Formula	Space group	System	Method	Result	experiment
SrPtH3	I4/mcm	-	r2SCAN meta-GGA	volume 11.8 Å³/atom	-
LaCuSn	#194	-	r2SCAN meta-GGA	volume 25.1 Å³/atom	-
Sn2Sb2Te5	R-3m	-	r2SCAN+rVV10	calculated Kane energy of the transition across the least direct gap 0.54 eV; calculated height of the onset of absorption above the band gap 0.11 eV	-
BaLa₂ZnO₅	#140	-	G0W0 from r2SCAN	least direct gap by G0W0 from r2SCAN 5.62 eV; excess of the least direct gap over the band gap by G0W0 from r2SCAN 0.25 eV	-
radium diiodide	#225	-	r2SCAN+rVV10	density 5.35 g/cm³; cohesive energy 3.56 eV/atom	RaI2 (BaI2 type, orthorhombic, Pnma): density = 5.83 g/cm³ (X-ray diffraction)
SrTiN₂	#129	-	r2SCAN meta-GGA	density 4.68 g/cm³; energy above competing phases -137 meV/atom; cohesive energy 5.62 eV/atom	-
CaNiAsH2	P-6m2	-	r2SCAN meta-GGA	resistivity at 300 K of a square wire 8 nm wide in r2SCAN 30.8 μΩ cm	-
bismuth orthoniobate	#15	-	a learned potential, harmonic, on a structure that the potential relaxed and DFT didn't	lowest optical phonon at Γ (negative if imaginary) by a learned potential -201 cm⁻¹; highest phonon at Γ without the LO shift by a learned potential 892 cm⁻¹; lowest phonon among the waves that double the cell (negative if imaginary) by a learned potential -181 cm⁻¹; most imaginary phonon (negative, or 0 if there is none) by a learned potential -201 cm⁻¹; top of the phonon spectrum by a learned potential 892 cm⁻¹	BiNbO4 (Pnna): highest zone-centre phonon = 894 cm⁻¹ (powder, Raman scattering at room temperature)
HgAl₂Te₄	#111	-	r2SCAN+rVV10	net magnetic moment 0.00 μB/atom	-
Li2PdGa2	I41/amd	-	GGA-PBE	calculated band gap 0.00 eV	-
lithium tetrathiophosphate	#121	-	r2SCAN meta-GGA	volume 19.5 Å³/atom	-
thallium antimonide	#225	wavelength: 633, thickness: 10	GGA-PBEsol	least plasma energy over polarisations 9.00 eV; reflectance at 633 nm 90 %; plasmonic quality −ε1/ε2 at 633 nm 2.91; lightness L* 96; redness a* -1; yellowness b* 0.00	-
cubic Laves phase LuCo2	Fd-3m	-	r2SCAN meta-GGA	calculated band gap 0.00 eV	band gap = 0 eV (a metal, no gap)
Zr₂PCl₂	#166	-	optB86b-vdW	volume 21.3 Å³/atom	-
Pd₂GaAl₂	#164	-	GGA-PBE	volume 16.4 Å³/atom	-
YRuH3	Cmcm	-	r2SCAN meta-GGA	volume 10.0 Å³/atom	-